Q: What does HSE03 give for ScInN2 in R-3m (-1.5% uniaxial strain along [0001])?
A: The calculated Eg is 3.0 eV.

Q: What does DFT-PBEsol give for PZT 50/50 in P4mm (+1.5% strain along the [100] axis, no transverse cell relaxation)?
A: The calculated Eg is 1.7 eV.

Task: estimate the WC result for a 2D sheet of WSSe (in-plane εxx = εyy = +0.75%).
Answer: calculated Eg 1.7 eV

Q: What does GLLB-SC give for disilicon dinitride oxide in Cmc21?
A: The calculated Eg is 7.9 eV.

Task: estimate the r2SCANh result for Sr4RhTaO8 (strontium rhodium tantalum oxide) in C2/m.
Answer: calculated Eg 1.7 eV

Q: What does DFT-PBEsol give for B2 BeNi (biaxial ε∥ = +1.6%, (001) plane)?
A: The calculated Eg is 0.0 eV.

Task: estimate the WC result for SrCaTi2O6 in P4/mmm.
Answer: calculated Eg 1.8 eV

Task: estimate the HSE06@PBE result for aluminum tantalate in C2/m (under uniaxial strain of -0.75% in the [010] direction).
Answer: calculated Eg 6.1 eV

Task: estimate the AM05 result for YSi2NbO8 in I-4 (biaxial ε∥ = -2.4%, (001) plane).
Answer: calculated Eg 2.9 eV

Q: What does HSE06@PBE give for beta-silicon nitride (starting from the P63 structure)?
A: The calculated Eg is 5.7 eV.
When Si3N4 (amorphous) is measured, the band gap is 5.0 eV (stoichiometric).

Task: estimate the HSE06@PBE result for Sn2GeSi3N8 in Pm (biaxial ε∥ = +0.5%, (001) plane).
Answer: calculated Eg 3.4 eV

Q: What does HSE06@PBE give for HfZrGe2O8 in I-4?
A: The calculated Eg is 5.9 eV.

Task: estimate the DFT (LDA) result for SrMn2As2 (strontium manganese arsenide) in P-3m1 (biaxial ε∥ = +1%, (0001) plane) (remark: not the ground state).
Answer: calculated Eg 0.0 eV

Task: estimate the GW (G₀W₀@PBEsol) result for BaFCl in F-43m.
Answer: calculated Eg 8.5 eV

Task: estimate the DFT-PBEsol result for diplatinum silicide in P-62m (under biaxial strain of -4.5% in the (0001) plane, other dimensions fixed).
Answer: calculated Eg 0.0 eV

Q: What does DFT (LDA) give for the W-Mo compound WMo6 in Fmmm (biaxial ε∥ = +2.25%, (001) plane)?
A: The calculated Eg is 0.0 eV.

Task: estimate the DFT-PBE result for Ru3Ir in Pmm2 (+4.5% biaxial strain in the (001) plane).
Answer: calculated Eg 0.0 eV

Q: What does AM05 give for InGaNAs in I212121?
A: The calculated Eg is 0.0 eV.

Task: estimate the DFT-r2SCAN result for RhTe2 in Pa-3.
Answer: calculated Eg 0.0 eV
When RhTe2 (Pa-3) is measured, the band gap is 0 eV (pyrite type, a metal, no gap).

Q: What does GW (G₀W₀@PBE) give for InAlPAs in Pmm2?
A: The calculated Eg is 1.7 eV.

Task: estimate the DFT-r2SCAN result for NaCl-type scandium monosulfide (biaxial ε∥ = +0.75%, (110) plane).
Answer: calculated Eg 0.0 eV
As measured, unstrained ScS (Fm-3m) has a band gap of 0 eV (a metal, no gap).

Task: estimate the revPBE result for GaScBN3 in P3m1.
Answer: calculated Eg 2.4 eV

Q: What does DFT-r2SCAN give for LaLuAl2O6 (lanthanum lutetium aluminum oxide) in R32 (under biaxial strain of +2.4% in the (0001) plane, other dimensions fixed)?
A: The calculated Eg is 5.3 eV.

Q: What does DFT (LDA) give for Sc3YGa2N6 (scandium yttrium gallium nitride) in Cm?
A: The calculated Eg is 2.0 eV.

Task: estimate the GLLB-SC result for beta-cristobalite SiO2 in I-42d (+0.5% biaxial strain in the (001) plane).
Answer: calculated Eg 10.1 eV
In the lab, unstrained SiO2 (amorphous) shows a band gap of 8.9 eV (approximate).

Task: estimate the PBEsol+D3(BJ) result for SnSiC2 in P3m1.
Answer: calculated Eg 1.0 eV

Task: estimate the HSE06@PBE result for BaH2GeO4 in I-42d (under 6 GPa pressure).
Answer: calculated Eg 6.4 eV

Task: estimate the WC result for AlGaN2 (aluminum gallium nitride) in P3m1.
Answer: calculated Eg 2.6 eV

Q: What does DFT-PBEsol give for GaInAl2N4 (gallium indium aluminum nitride) in P2/m?
A: The calculated Eg is 1.4 eV.

Q: What does HSE06@PBE give for Sb4Se3Te3 in Pmn21 (-0.5% biaxial strain in the (010) plane) (remark: doubtful: the k-points may have missed a band edge, or a crossing of bands)?
A: The calculated Eg is 0.6 eV.
Measurements on unstrained Sb2Se1.5Te1.5 (alloy) find an optical gap of 0.09 eV (optical properties).

Q: What does DFT-r2SCAN give for Tl2TaNbO6 in P4/mmm (+3% uniaxial strain along [110], other dimensions held)?
A: The calculated Eg is 0.2 eV.

Q: What does DFT-PBE give for zirconium carbide in Fm-3m (same cell size and shape as TiC)?
A: The calculated Eg is 0.0 eV.